{"formula": "MgZn4S3Se2", "sg": "R3m", "case": "+2.4% uniaxial strain along [1-100]", "xc": "PW91", "calculated band gap [eV]": 1.3}
{"formula": "O₄SiSn", "sg": "No. 5", "case": "-1% axial strain in the [001] direction", "xc": "DFT-PBE", "length of lattice vector a [Å]": 5.302, "cell length b [Å]": 9.445, "c lattice constant [Å]": 8.906, "mass density [g/cm^3]": 3.139, "average nearest-neighbour interatomic distance [Å]": 1.708, "shortest Si nearest-neighbour distance [Å]": 1.622}
{"formula": "titanium niobium molybdenum carbide (Ti₂NbMoC₄)", "sg": "No. 160", "xc": "DFT-PBE", "volume [Å^3/atom]": 11}
{"formula": "hafnium niobium titanium oxide (HfNb₂TiO₈)", "sg": "No. 35", "case": "-1.5% axial strain in the [001] direction", "xc": "DFT-PBEsol", "volume [Å^3/atom]": 12}
{"formula": "CoGeNiSi", "sg": "No. 4", "case": "(001) biaxial strain, ε = -0.8%", "xc": "DFT-PBE", "volume [Å^3/atom]": 12}
{"formula": "S₃Se₅Zr₄", "sg": "No. 156", "xc": "SevenNet-l3i5 (machine-learned potential)", "remark": "doubtful: it includes the strain energy of another functional's geometry", "formation energy [eV/atom]": -1.2}
{"formula": "MoRuSi", "sg": "F-43m", "xc": "DFT-r2SCAN", "remark": "doubtful", "N(E) within ~0.2 eV of EF [states/eV per atom]": 0.099}
{"formula": "rhombohedral GeTe", "case": "external pressure of 1 GPa", "xc": "DFT-PBE", "relative volume change [%]": -2.793}
{"formula": "AlB2N3", "sg": "Cm", "case": "+3.6% shear strain between [010] and [100]", "xc": "HSE06@PBE", "calculated direct band gap [eV]": 4.594}
{"formula": "CuAu-ordered GaInP₂", "case": "+1.5% axial strain in the [110] direction", "xc": "GW (G₀W₀@PBE)", "calculated band gap [eV]": 1.6, "experimental value": "unstrained Ga0.5In0.5P (alloy, F-43m): band gap 1.9 eV (298 K, direct, random alloy (disordered Ga/In))"}
{"formula": "yttrium scandium indium nitride (Y₃Sc₄InN₈)", "sg": "No. 6", "case": "external pressure of 6 GPa", "xc": "vdW-DF-C09", "calculated band gap [eV]": 0.4}
{"formula": "Cl₂SSi", "sg": "No. 12", "xc": "rVV10", "formation energy [eV/atom]": -0.3}
{"formula": "cubic HfO₃Sr", "sg": "No. 221", "case": "external pressure of 2 GPa", "xc": "rSCAN", "volume [Å^3/atom]": 14}
{"formula": "tin sulfide (SnS₂)", "case": "two-dimensional (2D) nanosheet, under an in-plane biaxial strain of +1.5%", "xc": "HSE06@PBE", "EA [eV]": 5.0}
{"formula": "HgSeTeZn", "sg": "No. 156", "case": "lattice fixed to that of CdZnSeTe", "xc": "mBJ", "calculated direct band gap [eV]": 0.695}
{"formula": "L12 FePd₃", "xc": "DFT-r2SCAN", "volume [Å^3/atom]": 14}
{"formula": "scandium aluminum nitride (Sc₂AlN₃)", "sg": "No. 164", "xc": "DFT-PBE", "volume [Å^3/atom]": 11}
{"formula": "cubic O₃W", "case": "-4.5% axial strain in the [001] direction", "xc": "vdW-DF-cx", "volume [Å^3/atom]": 13, "experimental value": "unstrained O3W (P21/c): volume 13.22 Å³/atom (diffraction)"}
{"formula": "LaPbAlNbO6", "sg": "F-43m", "case": "-4.5% biaxial strain in the (001) plane", "xc": "DFT-PBE", "calculated band gap [eV]": 0.0}
{"formula": "Li-In-Sn compound Li₂InSn", "sg": "No. 225", "case": "external pressure of 2 GPa", "xc": "DFT-r2SCAN", "volume [Å^3/atom]": 19}
{"formula": "h-BN", "sg": "P63/mmc", "case": "at 4.5 GPa", "xc": "rev-vdW-DF2", "volume [Å^3/atom]": 8, "experimental value": "BN (P63/mmc) at ambient pressure: volume 9.04 Å³/atom (diffraction)"}
{"formula": "Cd₂SSe", "sg": "No. 115", "case": "(001) biaxial strain, ε = +1.5%", "xc": "HSEsol", "calculated band gap [eV]": 1.5}
{"formula": "NiAs-type AsTi", "case": "(0001) biaxial strain, ε = -0.8%", "xc": "DFT-PBEsol", "N(E) within ~0.2 eV of EF [states/eV per atom]": 0.807, "⟨vF⟩ [10⁵ m/s]": 3.042, "strain energy [meV/atom]": 1.442, "mean in-plane stress σ∥ (positive = tensile) [GPa]": -0.979}
{"formula": "vanadium sulfide (VS₂)", "case": "two-dimensional (2D) nanosheet", "xc": "DFT-PBE", "lowest optical phonon frequency at Γ (imaginary shown as negative) [cm⁻¹]": 227.3}